DFT results

compound, symmetry, case, method, remark, result, measured
trigonal Nb2HfBaO8, "P-3m1, #164", -, DD-r²SCANH, -, calculated band gap 7.20 eV, -
orthorhombic GeSi5, "C222, #21", biaxially strained by +1.5% in the (001) plane, Tersoff (force field), -, E(ε) − E(0) 4.044 meV/atom; average in-plane stress (σ_xx + σ_yy)/2 (tensile > 0) 2.092 GPa, -
InSnCrF6, P3, -, DD-RSH-CAM, -, max. atomic spin moment m_s 2.652 Bohr magnetons, -
monoclinic WSnSSe3, "Pm, #6", -, HSE06, -, calculated band gap 0.00 eV, -
monoclinic SbGaS2Se, "Cm, #8", -, PBEsol, without LO-TO splitting, highest-frequency Γ mode without LO–TO splitting 349 1/cm, -
monoclinic Ti3SrBa2O9, "Cm, #8", "+1.5% shear, axes [001] and [100]", rigid-ion Morse (force field), doubtful, E(ε) − E(0) 1.127 meV/atom; shear stress 1.915 GPa, -
tetragonal Ni4Pd3Co, "I4/mmm, #139", -, HSE06, -, ΔH_f -0.20 eV per atom, -
orthorhombic ordered Sc0.25Al0.75N, "Amm2, #38", C2 atomic arrangement, TASK, -, calculated band gap 4.00 eV, -
FePt2Mn6, C2/m, -, HSE06, not the ground state, mean density of states in a window of roughly ±0.2 eV centred on E_F 0.372 states/eV per atom; electron spin polarization in an energy window around E_F -33.17 %; max. atomic spin moment m_s 4.242 Bohr magnetons, -
triclinic Ag6Au2Mn, "P-1, #2", uniaxially strained by -2% along [100], PBEsol, -, net magnetic moment μ 0.47 μ_B/atom, -
tetragonal Pt5Ni2RuTi2, "P4/mmm, #123", -, vdW-DF2, -, calculated band gap 0.00 eV, -
triclinic C20H14F4O4, "P-1, #2", 0.5 GPa, CHGNet 0.3.0+D3(BJ) (machine-learned potential), -, cell volume per atom 9.4 Å³/atom, "C20H14F4O4 (P-1) at ambient pressure: volume = 10.56 Å³/atom (203 K, diffraction)"
trigonal Al3Y9SO2, "P-3m1, #164", -, r2SCAN, -, a 6.859 angstrom; unit-cell edge length c 8.403 angstrom; mass density 4.584 g/cc; mean nearest-neighbour distance 2.590 angstrom, -
orthorhombic MnOBr, "Pmmn, #59", -, LDA, -, mean density of states in a window of roughly ±0.2 eV centred on E_F 0.393 states/eV per atom; electron spin polarization in an energy window around E_F 81.02 %; max. atomic spin moment m_s 3.619 Bohr magnetons, -
CrSi, P213, -1.5% uniaxial strain along [110], PBEsol, -, cell volume per atom 11.7 Å³/atom, unstrained CrSi (P213): volume = 12.33 Å³/atom (diffraction)
rhombohedral AlGa3As3Sb, "R3m, #160", -, r2SCAN, doubtful: the gap is so narrow that the bands may be inverted, m_h* (harmonic average over directions) 0.124 m0, -